FeGa (R-3m): calculated and measured properties

Lattice constant a
- calculated, DFT (PBEsol): 12.24 Å
- calculated, r2SCAN meta-GGA: 12.46 Å
- experiment: 12.437 Å (powder diffraction refinement)

Lattice constant c
- calculated, DFT (PBEsol): 7.567 Å
- calculated, r2SCAN meta-GGA: 7.696 Å
- experiment: 7.764 Å (powder diffraction refinement)

Volume
- calculated, r2SCAN meta-GGA: 13.28 Å³/atom
- experiment: 13.33 Å³/atom (diffraction)